DFT results

GdRu2 [P63/mmc] by r2SCAN+D3 → volume 17.6 Å³ per atom
Ruddlesden-Popper Ba3Zr2S7 [P42/mnm, #136] by vdW-DF-cx → lattice constant a 7.063 Å, lattice constant c 25.146 Å; vs observed: a = 7.071, c = 25.418 Å (n=2 Ruddlesden-Popper, tetragonal, single crystal, 100 K, single-crystal X-ray diffraction)
Mo [Im-3m] by rVV10 → lattice constant a 3.186 Å; vs observed: a = 3.1 Å (bcc, 298 K)
TmZn [Pm-3m] by revPBE → volume 22.4 Å³ per atom; vs observed: volume 21.70 Å³/atom (diffraction)